First-principles data

When the (001) surface plane of TaWMo in Fmm2 is calculated with r2SCAN+rVV10, the surface energy σ is 3.4 J/m2.

When U2V2O11 in C2/m is calculated with r2SCAN+rVV10, the atomic volume is 13 Å^3/atom. As measured, U2V2O11 (P21/c) has a volume of 15.70 Å³/atom (diffraction).

We ran HSE06 on Tl3ErBr6 in C2 (remark: 4f levels left out) and found that its computed bandgap is 3.8 eV.

We ran r2SCAN on CaRuSi3 in I4mm (treated as non-magnetic) and found that its atomic volume is 17 Å^3/atom.

When BaBi2O6 in P-31m is calculated with optB86b-vdW, the net spin moment is 0.0 μB/atom.

When Y2Rh2In in P4/mbm is calculated with r2SCAN, the atomic volume is 21 Å^3/atom.

We ran r2SCAN on InSnF3 in R-3 and found that its effective hole mass mh* along the direction of largest mass is 0.96 m0, its vertical energy spacing from the valence band edge to the next band below is 0.84 eV, its minimum CB to CB+1 separation ΔE_min around the CBM is 0.77 eV, its closest approach in energy of the top valence band to the next lower band around the VBM is 0.39 eV, its absolute CBM offset between spin channels is 0.00 eV and its depth of the highest opposite-spin valence state below the valence band maximum is 0.00 eV.

We ran r2SCAN on Ti3Ge2N4 in P63/mmc and found that its E_f is -1.0 eV/atom.

When ThSnI6 in P-31c is calculated with HSE06, the computed minimum direct band gap is 3.51 eV.

When HoScBr2Cl4 in F222 is calculated with r2SCAN+rVV10, the ρ_calc is 3.56 g/cm³ and the formation energy with respect to competing phases is 12 meV atom⁻¹.

When Y2Ni2O7 in Fd-3m is calculated with PBEsol, the atomic volume is 11 Å^3/atom.

We ran PBE on the (11-21) surface plane of BaAu in P-6m2 and found that its surface energy σ is 0.2 J/m2.

We ran r2SCAN on Y2Si3O3N4 melilite and found that its computed minimum direct band gap is 3.94 eV.

When IrIn2 in Fddd is calculated with r2SCAN, the net spin moment is 0.0 μB/atom.

When NdPaN2Se in Pnnm is calculated with r2SCAN, the G is 63 GPa and the elastic modulus (E) is 160 GPa.

When the (110) surface plane of B2 MgAu is calculated with PET-MAD (on structures that it relaxed, not DFT), the dissociative adsorption barrier of gas-phase NH3 (MLIP, on MLIP-relaxed structures) is 0.39 eV and the energy barrier for NH3(ads) dissociation from a machine learning force field (MLFF), with structures optimised by the same model is 1.32 eV.

We ran r2SCAN+rVV10 on BaP3 in C2/m and found that its ρ_calc is 3.89 g/cm³ and its cohesive energy Ec is 4.07 eV/atom.

We ran r2SCAN on RaBaPd2P2 in P21 and found that its E_f is -1.0 eV/atom.

When CsCl-type TiBe is calculated with r2SCAN, the E_f is -0.2 eV/atom.

When CsTaN2 in I-42d is calculated with HSE06, the computed minimum direct band gap is 3.32 eV. Measurements on CsTaN2 (Fd-3m) find a band gap of 2.2 eV (powder, diffuse reflectance).

When strained Si:Ga (N_Ga = 4×10¹⁴ cm⁻³, ε = +0.45%) is calculated with effective-mass theory with HSE06 parameters, the root mean square (RMS) radius is 2.45 nm.

We ran PBEsol on the HfN/(AlN)_14/GaN stack (ε = −1%, In in channel plane 4) (remark: planes in order from the GaN) and found that its smallest buckling amplitude among the nitride planes is 0.57 Å, its depth of the two-dimensional electron gas is 7.44 Å and its subband splitting energy is 1.02 eV.

We ran HSE06 on TlSrF5 in C2/c and found that its computed bandgap is 5.0 eV.

We ran PBEsol on the platinum overlayer separated from the (110) surface of GaP by 2 planes of AlP and found that its log10 of the gap-state density at midgap is 13.67 per eV and cm², its interfacial separation energy is 2.06 J/m2 and its Fermi-level pinning factor S is 0.14.